Computed values

## AgLiAl2Se4 (I-4)
HSE06 results
volume: 24.0 A^3/atom

## Ti2FeIr2PdAl2 (P-4m2)
PBEsol results
volume: 13.7 A^3/atom

## PdAu (Cm)
BEEF-vdW results
volume: 17.2 A^3/atom

## Sc2Y3AlN6 (Cmmm)
PBEsol results
volume: 12.4 A^3/atom

## Sc3Au2Zn (P4/mmm)
MS-PBEl results
volume: 19.3 A^3/atom

## hexagonal cadmium selenide, (10-10) biaxial strain, ε = +2%
PET-OMat-S (machine-learned potential) results
volume: 30.5 A^3/atom
lab value: unstrained CdSe (P63mc): volume 28.05 Å³/atom (diffraction)

## ordered In0.2Al0.8As0.6P0.4 (Imm2)
r²SCAN results
volume: 22.9 A^3/atom

## Co4Ni2Pt3 (C2/m)
EAM (force field) results
volume: 12.3 A^3/atom

## Nb6W (C2/m)
PBEsol results
volume: 17.2 A^3/atom

## AlGaTe3 (Cc)
PBEsol results
volume: 31.0 A^3/atom

## In2S2Te (I41md)
LDA results
volume: 29.5 A^3/atom

## cubic aluminum nitride (F-43m), -1% uniaxial deformation along [111]
LDA results
volume: 10.1 A^3/atom
lab value: unstrained AlN (P63mc): volume 10.43 Å³/atom (diffraction)

## Ga4SnSb2S (I-42m)
r²SCAN results
volume: 26.9 A^3/atom

## AgSnBi (F-43m)
r²SCAN results
volume: 27.4 A^3/atom

## YTiWIr2 (I-4m2)
MS-B86bl results
volume: 19.2 A^3/atom

## ordered Zn0.5Cd0.5S0.5Se0.5 (Pmc21)
PET-MAD-S 1.6 (machine-learned potential) results
volume: 23.9 A^3/atom

## Ba2BiI (R-3m)
r²SCAN results
volume: 47.4 A^3/atom

## spinel nickel germanate, external pressure of 8 GPa
rigid-ion Morse (force field) results
volume: 9.8 A^3/atom

## CaCu2SiS4 (I-42m)
HSE06 results
volume: 20.0 A^3/atom

## CoTe5 (P2/m), external pressure of 1 GPa
HSE06 results
remark: doubtful
volume: 27.8 A^3/atom

## ordered Mg0.75Hg0.25S0.5Se0.25Te0.25 (Cm)
MACE-MPA-0 (machine-learned potential) results
volume: 28.0 A^3/atom

## CsRb3AuBr3 (Amm2)
r2SCAN+D4 results
volume: 42.8 A^3/atom

## Hg2Zn4S3Te3 (P3m1)
PBEsol results
volume: 25.4 A^3/atom

## TiAuAl2 (P4/mmm)
HSE06 results
volume: 15.7 A^3/atom

## GaB3P2Sb2 (Cmm2)
PBEsol results
volume: 16.6 A^3/atom

## SrIrGa3 (I4mm)
SCAN results
volume: 20.2 A^3/atom

## MgCd3Hg2Te6 (P3m1), +1.2% uniaxial strain along [1-100]
PBEsol results
volume: 34.3 A^3/atom

## BaMgPH (P63mc), -3% biaxial strain in the (0001) plane
WC results
volume: 21.8 A^3/atom

## AgSn4 (I4/mmm)
r²SCAN results
volume: 25.2 A^3/atom

## ordered Hf0.25Zr0.75C (I4/mmm)
HSE06 results
volume: 12.8 A^3/atom

## RaCd2Sb2 (P-3m1), external pressure of 2 GPa
PET-MAD-S 1.6 (machine-learned potential) results
volume: 32.7 A^3/atom

## ordered Cs0.5Li0.5I (P4/nmm), -1.5% uniaxial deformation along [001]
GAM results
volume: 44.7 A^3/atom